Simulation summary

## CuAu3S2 (C2/m, #12)
r²SCAN results
mean atomic volume: 22.2 Å^3/atom

## ScNiIrSi3 (I4/mmm, #139)
r²SCAN results
mean atomic volume: 15.0 Å^3/atom

## half-Heusler HfRhBi
r2SCAN+D4 results
mean atomic volume: 21.5 Å^3/atom

## NiCoO3 (R-3)
r2SCAN+U results
mean atomic volume: 9.2 Å^3/atom

## K2Mn5F12 (R-3, #148)
r2SCAN+U results
mean atomic volume: 13.5 Å^3/atom

## Ca4Se3Cl2 (C2/m, #12)
r2SCAN+rVV10 results
mean atomic volume: 27.6 Å^3/atom

## YRu2 (P6_3/mmc, #194)
GGA-PBE results
mean atomic volume: 17.9 Å^3/atom

## Cs3Ni2I7 (I4/mmm)
r2SCAN+U results
mean atomic volume: 40.4 Å^3/atom

## Ni2Mn3F10 (C2/m, #12)
r2SCAN+U results
mean atomic volume: 12.2 Å^3/atom

## Ti4SnB4S (P-6m2, #187)
GGA-PBE results
mean atomic volume: 11.9 Å^3/atom

## CaRu2 (P63/mmc)
GGA-PBEsol results
mean atomic volume: 17.1 Å^3/atom

## FeVO4 (Cmcm)
r2SCAN+U results
mean atomic volume: 11.9 Å^3/atom
observed: volume = 11.86 Å³/atom (diffraction)